DFT results

With optB88-vdW, we obtain for IrBaK2O4 in I-4m2, #119 (-2% (001) biaxial strain) a largest spin moment on one atom of 1.509 μB.
Calculations on Al2MnGe in Cmcm, #63 (AFM, alternating (100) planes) with GGA-PBEsol yield a largest spin moment on one atom of 0.964 μB and an energy relative to the ferromagnetic start of -14.22 meV per Mn atom.
With r2SCAN-L, we obtain for scheelite-type samarium arsenate (+1.6% (001) biaxial strain) a largest spin moment on one atom of 4.909 μB.
With SOGGA, we obtain for O in P42/mnm (at 8 GPa) a largest spin moment on one atom of 0.800 μB.
Calculations on plutonium sesquioxide in P-3m1, #164 (+3.6% strain along the [11-20] axis, no transverse cell relaxation) with GGA-PBEsol yield a largest spin moment on one atom of 4.226 μB and a uniaxial stress, positive in tension of 7.421 GPa. Experimentally, unstrained Pu2O3 (β, hexagonal La2O3 type, P-3m1) has an ordered moment of 0.85 μB (for Pu).
Calculations on NpLi3S4 in Fmmm, #69 with HSE yield a largest spin moment on one atom of 2.312 μB.
Calculations on PtRuCa2O6 in C2/m, #12 with HSE yield a largest spin moment on one atom of 1.594 μB.
Calculations on ZnIrCrTi in F-43m, #216 (collinear uudd ordering) with r²SCAN yield a largest spin moment on one atom of 2.758 μB and an energy relative to the parallel start of 232.1 meV per Cr atom.
Calculations on InVO3 in P6_3/mmc, #194 with r2SCAN+rVV10 yield a largest spin moment on one atom of 1.907 μB.
With HSE, we obtain for SnV2BaO6 in P4/mmm, #123 a largest spin moment on one atom of 1.155 μB.
Calculations on RuCaBa2Se6 in I4/m, #87 (+2.4% (001) biaxial strain) with HSE yield a largest spin moment on one atom of 0.029 μB.
With HSE, we obtain for MnCu2SiS3Se in Cm, #8 (pressurized to 7.5 GPa) a largest spin moment on one atom of 4.421 μB.
With HLE17, we obtain for Mn2PbF6 in P-31m, #162 a largest spin moment on one atom of 4.709 μB.
Calculations on ULi3O4 in I4/mmm, #139 with PBEsol0 yield a largest spin moment on one atom of 0.814 μB.
With LDA, we obtain for MoNbBa2O6 in Fm-3m, #225 (pressurized to 20 GPa) (remark: not the ground state) a largest spin moment on one atom of 0.000 μB.
With r2SCAN+SOC, we obtain for chromium antimonate in Cmmm, #65 a largest spin moment on one atom of 2.844 μB and a largest orbital moment on one atom, in size of 0.027 μB.
Calculations on MoFeSe4Cl in P4/nmm, #129 with sX-LDA yield a largest spin moment on one atom of 4.299 μB.
With HSE, we obtain for ferberite (FeWO4) in P2/c (+2.25% biaxial strain in the (001) plane, other dimensions held) a largest spin moment on one atom of 3.694 μB. As measured, FeWO4 (P2/c) has an ordered moment of 4.75 μB (for Fe, at 30 K, by neutron diffraction, on a powder).
With OFR2, we obtain for RuCsO3 in P2_1/c, #14 (remark: not the ground state; doubtful) a largest spin moment on one atom of 0.609 μB.
With HSE12s, we obtain for rutile vanadium dioxide (remark: doubtful: the cells may be in different spin or electronic states, so their differences needn't come from the stated change) a largest spin moment on one atom of 0.890 μB.
Calculations on NpCl3 in P63/m with MS0 yield a largest spin moment on one atom of 3.971 μB.
Calculations on Sn2VHfS8 in P3m1, #156 (AFM, alternating (10-10) planes) with HSE06+D3(BJ) yield a largest spin moment on one atom of 1.074 μB and an energy relative to the ferromagnetic start of -35.50 meV per V atom.
Calculations on MnGe4S5 in I4, #79 (AFM, alternating (001) planes) with r²SCAN yield a largest spin moment on one atom of 4.250 μB.
Calculations on OsRbBr6 in R-3m, #166 (pressurized to 1 GPa) with GGA-PBEsol yield a largest spin moment on one atom of 1.765 μB.
Calculations on C14H24N2NiO15P4 in C2/c (-1% biaxial strain in the (001) plane) with r²SCAN yield a largest spin moment on one atom of 1.687 μB.
With GGA-PBEsol, we obtain for IrLa6O12 in R-3, #148 a largest spin moment on one atom of 1.524 μB.
Calculations on MnLuLi2Se4 in P2/m, #10 with HSE yield a largest spin moment on one atom of 4.263 μB.
With r²SCAN, we obtain for MnHfF6 in Fm-3m (spins up-up-down-down) a largest spin moment on one atom of 4.535 μB.
With r²SCAN, we obtain for AlRuMnTi in F-43m, #216 (parallel spins) a largest spin moment on one atom of 2.638 μB.
With GGA-PBEsol, we obtain for MnTiAs in P-62m, #189 (120° spin structure) a largest spin moment on one atom of 1.292 μB.
With HSE, we obtain for NiMnAg4Ge2S8 in Amm2, #38 a largest spin moment on one atom of 4.391 μB.
Calculations on Pt3Co in P4/nmm, #129 (lattice fixed to that of CoMn3) with BEEF-vdW (remark: doubtful) yield a largest spin moment on one atom of 1.018 μB. As measured, unstrained Pt3Co (Pm-3m) has an ordered moment of 1.64 μB (for Co, polarized neutron diffraction).